DFT results

According to GGA-PBE, orthorhombic CrO₂ (chromium(IV) oxide) (Pnma, orthorhombic) (spins ferromagnetic) has a volume of 10.5 Å³ per atom. As measured, CrO2 (P42/mnm) has a volume of 9.50 Å³/atom (diffraction). At the optB86b-vdW level, Cu (Fm-3m) shows a volume of 11.6 Å³ per atom. Experimentally, it has a volume of 11.83 Å³/atom (diffraction). According to SevenNet-0 (machine-learned potential), monoclinic TiSe₂O₆ (P2₁/c, monoclinic) (-1.5% biaxial strain in the (100) plane) has a volume of 14.9 Å³ per atom. Experimentally, unstrained TiSe2O6 (P21/c) has a volume of 13.75 Å³/atom (diffraction). According to GFN1-xTB (tight binding), orthorhombic AlB₃P₄ (Imm2, orthorhombic) has a volume of 18.8 Å³ per atom. At the PET-OMAD-S (machine-learned potential) level, orthorhombic NbPtSi₂ (Pmmm, orthorhombic) shows a volume of 14.3 Å³ per atom. According to GGA-PBE, trigonal ordered AlIn₀.₅Ga₀.₅O₃ (P-3m1, trigonal) (-0.8% biaxial strain in the (0001) plane) has a volume of 10.5 Å³ per atom. At the GGA-PBE level, WSe3 (P4/nmm) (remark: doubtful: it relaxed to a cell whose proportions differ from the given one's by over 8%) shows a volume of 38.0 Å³ per atom. At the GGA-PBEsol level, Ge3C5 (P-43m) shows a volume of 10.2 Å³ per atom. According to PBEsol+D3(BJ), wurtzite GaP (P63mc) has a volume of 20.0 Å³ per atom. Experimentally, GaP (F-43m) has a volume of 20.24 Å³/atom (diffraction). According to GGA-PBEsol, orthorhombic Cs₂SnBr₃I₃ (Fmm2, orthorhombic) has a volume of 39.3 Å³ per atom. At the GGA-PBE level, cubic In₄Sb₃N (P-43m, cubic) shows a volume of 30.2 Å³ per atom. At the GGA-PBEsol level, InBSb2 (P3m1) shows a volume of 25.3 Å³ per atom.